PrGeSi (#74)
functional: DFT (r2SCAN)
density: 6.00 g/cm³
energy above competing phases: 47 meV/atom
states at Fermi level: 0.37 per eV per atom

lanthanum yttrium oxide (La3YO6) (#206)
functional: MPB, on r2SCAN with the gap of HSE06
least pitch of two waveguides at 532 nm: 1027 nm

bismuth magnesium manganese oxide (Bi2MgMnO6) (#146), temperature: 300, grain: 50, mass of: Bi, mass: 138.9
functional: Boltzmann equation in r2SCAN+U, with Bi's mass set to 138.9
mean width of the phonons, as a share of their frequency, at 300 K by the Boltzmann equation in r2SCAN+U, with one element's mass changed: 3.87 %
share of the lattice thermal conductivity that is tunnelling between modes at 300 K by the Boltzmann equation in r2SCAN+U, with one element's mass changed: 12.34 %
share of the heat-carrying phonons' scattering that is by four-phonon collisions at 300 K by the Boltzmann equation in r2SCAN+U, with one element's mass changed: 9.8 %
free path beyond which half of the heat is carried at 300 K by the Boltzmann equation in r2SCAN+U, with one element's mass changed: 61.9 nm

intermetallic NaBaSn2 (#62)
functional: r2SCAN+rVV10
net moment: 0.00 μB per atom

Sc6Al2N (Fm-3m)
functional: DFT (r2SCAN)
mean screening shift of Sc 2p3/2: 0.06 eV

Mn (#229), gap: HSE06, wavelength: 248, period: 100, width: 30, height: 150
functional: r2SCAN, with independent particles
film's refractive index n at 248 nm: 1.82
film's extinction coefficient k at 248 nm: 3.18

Ca5Si7 (Cmcm)
functional: vdW-DF-cx
energy of formation: -0.50 eV per atom

post-perovskite PtCaO3
functional: hybrid DFT (HSE06)
computed band gap: 3.17 eV

intermetallic Co3Ni8 (#12)
functional: the RPA on the volume (on r2SCAN's orbitals)
volume by the RPA: 10.94 Å³ per atom

Sb2Te3 (Pnma)
functional: r2SCAN+rVV10
bulk modulus: 24 GPa
experimental value: Sb2Te3 (R-3m): bulk modulus 40 GPa (equation of state with B' = 4.0)

yttrium ruthenium silicide (YRu2Si2) (#139)
functional: linear response in r2SCAN
electron-phonon coupling λ: 0.29

RbPO3 (Pna21)
functional: HSE06+D3
net moment: 0.00 μB per atom